DFT-HSE06 run on BaPd₂O₃ (barium palladium oxide) (I4₁/amd) finished: calculated bandgap = 2.8 eV
r²SCAN+rVV10 run on Ba₂ScNpSe₆ (barium scandium neptunium selenide) (P2₁/c) finished: calculated bandgap = 0.4 eV
DFT-HSE06 run on Ti₄SnGeC₂ (P6̄m2) finished: calculated bandgap = 0.0 eV
DFT-r2SCAN run on Hf₂TiCu₂Zn₅ intermetallic (P4/mbm) finished: calculated bandgap = 0.0 eV
DFT-r2SCAN run on Sc₅Mg₄Ni intermetallic (P4/mmm) finished: calculated bandgap = 0.0 eV
DFT-r2SCAN run on Li4Ga (R-3m) finished: calculated bandgap = 0.0 eV
DFT-HSE06 run on CsLaSeS (R3m) finished: calculated bandgap = 3.0 eV
DFT-HSE06 run on CrV₂O₆ (chromium vanadium oxide) (C2) finished: calculated bandgap = 2.6 eV
DFT-r2SCAN run on YZn2Ga2 (I4/mmm) finished: calculated bandgap = 0.0 eV
DFT-r2SCAN run on SrMg₄In₄ intermetallic (P4₂/nmc) finished: calculated bandgap = 0.0 eV
r²SCAN+rVV10 run on Ba2Sr2Bi2Se (I4/mmm) finished: calculated bandgap = 0.8 eV
DFT-HSE06 run on Cs₂Rb₂HgP₂ (cesium rubidium mercury phosphide) (R3̄m) finished: calculated bandgap = 1.5 eV
r²SCAN+rVV10 run on (C₆H₁₀N₂)Cl₂ (P1̄) finished: calculated bandgap = 4.2 eV
DFT-HSE06 run on KPaVO₅ (potassium protactinium vanadium oxide) (C2/c) finished: calculated bandgap = 2.3 eV
DFT-HSE06 run on Ca₆P₂N (P2₁/c) finished: calculated bandgap = 0.1 eV
DFT-r2SCAN run on Sr2PuRuO6 (P21/c) finished: calculated bandgap = 0.0 eV
DFT-HSE06 run on Sn (tin) (Fm3̄m) finished: calculated bandgap = 0.0 eV [experiment: Sn (Fd-3m): band gap 0 eV (at an unstated temperature)]
DFT-HSE06 run on RbMgZnCl₅ (rubidium magnesium zinc chloride) (C2/c) finished: calculated bandgap = 6.0 eV
DFT-r2SCAN run on Ni5SnSi (P4/mmm) finished: calculated bandgap = 0.0 eV
DFT-HSE06 run on Cd₂Si(P₂O₇)₂ (C2/c) finished: calculated bandgap = 6.2 eV
DFT-HSE06 run on Ce(AsO4)Br (C2/m) finished: calculated bandgap = 1.5 eV
DFT-HSE06 run on NaZnO (sodium zinc oxide) (C2/m) finished: calculated bandgap = 1.6 eV
r²SCAN+rVV10 run on C₁₆H₁₅NO₄S (P1̄) finished: calculated bandgap = 3.2 eV
DFT-r2SCAN run on LaYIrZn intermetallic (F4̄3m) finished: calculated bandgap = 0.0 eV
DFT-HSE06 run on CrO₃ (chromium trioxide) (C2/c) finished: calculated bandgap = 3.8 eV [experiment: CrO3 (Ama2): band gap 2.0 eV]
DFT-HSE06 run on NaMnVCl₆ (sodium manganese vanadium chloride) (P3̄1c) finished: calculated bandgap = 2.5 eV
DFT-HSE06 run on Rb₂LaNdS₄ (rubidium lanthanum neodymium sulfide) (P2/m) (remark: 4f levels left out) finished: calculated bandgap = 3.3 eV
DFT-HSE06 run on LiBaNpO₅ (lithium barium neptunium oxide) (C2/c) finished: calculated bandgap = 3.0 eV
DFT-HSE06 run on K₃Ce₃CdS₈ (potassium cerium cadmium sulfide) (C2/m) finished: calculated bandgap = 1.4 eV
DFT-HSE06 run on Eu₂Sn intermetallic (P6₃/mmc) finished: calculated bandgap = 0.0 eV
DFT-HSE06 run on LiBS3 (Pnma) finished: calculated bandgap = 2.4 eV
r²SCAN+U run on PaMo₅O₁₆ (protactinium molybdenum oxide) (P2) finished: calculated bandgap = 1.6 eV